Within DFT (r2SCAN), zinc-blende magnesia (no spin) is found to have a cell volume per atom of 11.8 A^3/atom. Measurements on MgO (Fm-3m) find a volume of 9.35 Å³/atom (300 K, diffraction).

Within DFT (r2SCAN), Ti2Co3Si (space group R-3m) is found to have a cell volume per atom of 12.1 A^3/atom.

Within DFT (r2SCAN), NiCrS2 (space group P-3m1) is found to have a cell volume per atom of 14.5 A^3/atom.

InAlCl4 (space group P2_1/c) was studied in r2SCAN+rVV10, where its cell volume per atom equals 28.2 A^3/atom. Measurements on InAlCl4 (Pnma) find a volume of 29.78 Å³/atom (298 K, diffraction).

Within DFT (r2SCAN), NaLa2Cu3P3 (space group P6_3/mmc) is found to have a cell volume per atom of 19.5 A^3/atom.

K2CaSi4 (space group P21/m) (no spin) was studied in DFT (r2SCAN), where its cell volume per atom equals 28.0 A^3/atom.

Within HSEsol, LiGaGeS4 (space group I-4) is found to have a cell volume per atom of 21.3 A^3/atom.

Within DFT (r2SCAN), GaOsO4 (space group P-421m) is found to have a cell volume per atom of 10.4 A^3/atom.

Within DFT (r2SCAN), Cs2RuH5 (space group Cm) is found to have a cell volume per atom of 19.2 A^3/atom.

Within r2SCAN+rVV10, TlIrTeBr2 (space group C2/m) is found to have a cell volume per atom of 27.5 A^3/atom.

SZO (space group R-3) was studied in DFT (r2SCAN), where its cell volume per atom equals 15.0 A^3/atom. In experiments on SrZrO3 (Pnma), the volume is 13.79 Å³/atom (diffraction).

Within DFT (r2SCAN), SnGe2As2 (space group P-3m1) is found to have a cell volume per atom of 26.7 A^3/atom.